DFT results

At the DFT-PBE level, RuNiSi4 (ruthenium nickel silicide) [P4/mmm] (-1.5% biaxial strain in the (110) plane) shows a density of states within about 0.2 eV of the Fermi level of 0.372 states/eV per atom, an energy relative to the unstrained cell of 3.077 meV/atom and a mean in-plane stress, positive in tension of -2.027 GPa.
At the HSE06@PBE level, InAl2AsSb2 [Cm] shows a calculated smallest direct gap of 1.217 eV.
At the DFT-PBEsol level, B2 YMg shows a volume of 26.5 Å³/atom. Measurements on YMg (Pm-3m) find a volume of 27.65 Å³/atom (diffraction).
At the GFN1-xTB (tight binding) level, In6P5As [P3m1] shows a bulk modulus of 65 GPa.
According to AM05, ZrSi5N8 [Pm] (remark: doubtful: it includes the strain energy of another functional's geometry) has an energy of formation of -1.20 eV/atom.
According to DFT-PBEsol, intermetallic LiPd [P-6m2] (-1.5% biaxial strain in the (10-10) plane) has a lowest optical phonon at the zone centre (negative if imaginary) of 189.8 cm⁻¹.
According to PET-OMat-S (machine-learned potential), Cr2AlNbSe6 (chromium aluminum niobium selenide) [R3] (+1.5% biaxial strain in the (0001) plane) has an energy relative to the unstrained cell of 3.032 meV/atom and a mean in-plane stress, positive in tension of 1.465 GPa.
At the DFT-PBE level, InSc3Al2N6 (indium scandium aluminum nitride) [P3m1] shows a mean electron mass of 0.30 m_e.
According to DFT-PBE, ordered GaP0.6As0.4 [R3m] (-3% uniaxial strain along [1-100]) has a lattice constant a of 3.881 Å, a lattice constant c of 48.72 Å, a density of 4.547 g/cm³, a mean distance to the nearest neighbour of 2.391 Å, a shortest distance from P to its first shell of neighbours of 2.377 Å and a longest distance from P to its first shell of neighbours of 2.404 Å.
According to CHGNet 0.3.0+D3(BJ) (machine-learned potential), Cd2SeS [P-4m2] (+1% uniaxial strain along [100]) has a lowest optical phonon at the zone centre (negative if imaginary) of 36.29 cm⁻¹.
At the MACE-MPA-0 (machine-learned potential) level, B20 manganese monosilicide (-0.8% biaxial strain in the (001) plane) shows a volume of 11.6 Å³/atom. When unstrained MnSi (P213) is measured, the volume is 11.82 Å³/atom (diffraction).
According to DFT (r2SCAN), hexagonal silver oxide [P-3m1] (+1.5% biaxial strain in the (0001) plane) has a lowest optical phonon at the zone centre (negative if imaginary) of 129.6 cm⁻¹.
At the GFN1-xTB (tight binding) level, SnPbSi14 [P-42m] shows a shear modulus (Hill average) of 36.56 GPa, a Young's modulus (Hill average) of 94.86 GPa, an elastic constant C11 of 114.2 GPa, an elastic constant C12 of 59.89 GPa, an elastic constant C13 of 59.86 GPa and an elastic constant C33 of 114.8 GPa.
According to PET-OMat-S (machine-learned potential), iron(II,III) oxide [Fd-3m] (+0.8% biaxial strain in the (110) plane) (remark: not the ground state) has a volume of 11.5 Å³/atom. Measurements on unstrained Fe3O4 (Fd-3m) find a volume of 10.58 Å³/atom (diffraction).
At the DFT-PBEsol level, WTaCN [R3m] (+3% uniaxial strain along [0001], other dimensions held) shows a mean distance to the nearest neighbour of 2.145 Å, a shortest distance from C to its first shell of neighbours of 2.084 Å and a longest distance from C to its first shell of neighbours of 2.189 Å.
At the DFT-PBEsol level, zinc-blende Si0.5Ge0.5 shows a shear modulus (Hill average) of 56.32 GPa, a Young's modulus (Hill average) of 137.4 GPa, an energy relative to the Cm structure of 10.40 meV/atom, a Vickers hardness (empirical estimate) of 8.504 GPa and a longitudinal speed of sound in a polycrystal of 6.341 km/s.